DFT results

GGA-PBEsol gives Sc$_3$SnN in Pm$\bar{3}$m a volume of 17 Å³/atom.
GGA-PBE predicts that K$_2$ZnZrO$_4$ in F$\bar{4}$3m has a volume of 22 Å³/atom.
GGA-PBE predicts that Ni$_4$AuCuSn$_2$ in R$\bar{3}$m (+1.5% biaxial strain in the (0001) plane) has a volume of 15 Å³/atom.
GGA-PBE gives Ta$_3$NbC$_4$ in P4/mmm a volume of 11 Å³/atom.
GGA-PBEsol gives CuCrO$_2$ in C2/m (-1% biaxial strain in the (001) plane) a volume of 10 Å³/atom. As measured, unstrained CuCrO2 (R-3m) has a volume of 10.91 Å³/atom (diffraction).
GGA-PBE predicts that Pb$_2$TiSnO$_6$ in Pmm2 (+1% biaxial strain in the (001) plane) has a volume of 14 Å³/atom.
GGA-PBEsol gives brannerite-type ZnV$_2$O$_6$ (-2.4% uniaxial strain along [010]) (remark: doubtful: the cell isn't fully relaxed) a volume of 11 Å³/atom. Experimentally, unstrained ZnV2O6 (C2) has a volume of 11.07 Å³/atom (diffraction).
GGA-PBE predicts that K4P3Br3 in Cm has a volume of 42 Å³/atom.
GFN1-xTB (tight binding) gives zinc-blende GaP a volume of 23 Å³/atom. Experiment gives GaP (F-43m) a volume of 20.24 Å³/atom (diffraction).
PET-OMat-S (machine-learned potential) gives PtNi4CuAl6 in Pm (+0.5% uniaxial strain along [010]) a volume of 13 Å³/atom.
MACE-MPA-0 (machine-learned potential) predicts that Mn$_2$CoNiSb$_2$ in R3m (+1.6% biaxial strain in the (11-20) plane) has a volume of 17 Å³/atom.
CHGNet 0.3.0 (machine-learned potential) gives hcp Ni in P63/mmc a volume of 11 Å³/atom. As measured, Ni (Fm-3m) has a volume of 10.94 Å³/atom (293 K, diffraction).
r²SCAN gives Nb3MoCo8 in P-4m2 (at 6 GPa) (remark: doubtful: a missing or small moment may come from starting with too little spin, or none) a volume of 12 Å³/atom.
PET-OMat-S (machine-learned potential) predicts that InAlN$_2$ in Cm (-2.25% uniaxial strain along [010]) has a volume of 13 Å³/atom.
LAK gives BaPd$_2$Bi$_2$ in P4/mmm a volume of 30 Å³/atom.
DFT-LDA gives Sn4C3Ge in P3m1 a volume of 18 Å³/atom.